Simulation summary

AgFe$_{3}$S$_{5}$ (P2$_{1}$) by hybrid DFT (HSE06) -> computed least direct gap 1.76 eV
O$_{6}$SiSr$_{2}$Ti (P2$_{1}$/c) by r2SCAN+rVV10 -> computed least direct gap 3.73 eV
BiNbO$_{6}$Re (R3) by hybrid DFT (HSE06) -> computed least direct gap 1.88 eV, density 7.72 g/cm³, energy above competing phases 144 meV/atom
GaO$_{6}$Sc$_{2}$Ti (Pna2$_{1}$) by r2SCAN+U -> computed least direct gap 1.51 eV
F$_{3}$Fe (I-4) by r2SCANh -> computed least direct gap 2.38 eV, density 2.84 g/cm³, energy above competing phases 278 meV/atom [measured: F3Fe (R-3c): density = 3.52 g/cm³ (293 K)]
Zn3Fe2In4Te12 (I-42m) by hybrid DFT (HSE06) -> computed least direct gap 1.43 eV, computed band gap with spin-orbit coupling 1.26 eV
Ag$_{2}$CF$_{6}$O$_{2}$Rh (P-1) by r2SCANh -> computed least direct gap 1.42 eV, density 4.03 g/cm³
Ba$_{3}$Ir$_{2}$O$_{9}$ (R-3c) by hybrid DFT (HSE06) -> computed least direct gap 2.35 eV
CO$_{5}$Te (C2/c) by r2SCAN+rVV10 -> computed least direct gap 2.56 eV
Be$_{2}$C (P6$_{3}$mc) by r2SCANh -> computed least direct gap 3.74 eV, density 2.47 g/cm³, energy above competing phases 37 meV/atom [measured: Be2C (Fm-3m): density = 2.44 g/cm³ (given as specific gravity)]
GeMgO$_{3}$ (Cc) by DFT (r2SCAN) -> computed least direct gap 3.76 eV [measured: GeMgO3 (Pbca): optical gap = 5.68 eV (polycrystal, 295 K, diffuse reflectance)]
Ni$_{3}$O$_{6}$Te (R3) by r2SCAN+U -> computed least direct gap 2.44 eV [measured: optical gap = 2.6 eV (roughly, the onset of strong interband transitions, at 4.2 and 300 K, from optical transmittance, on a single crystal)]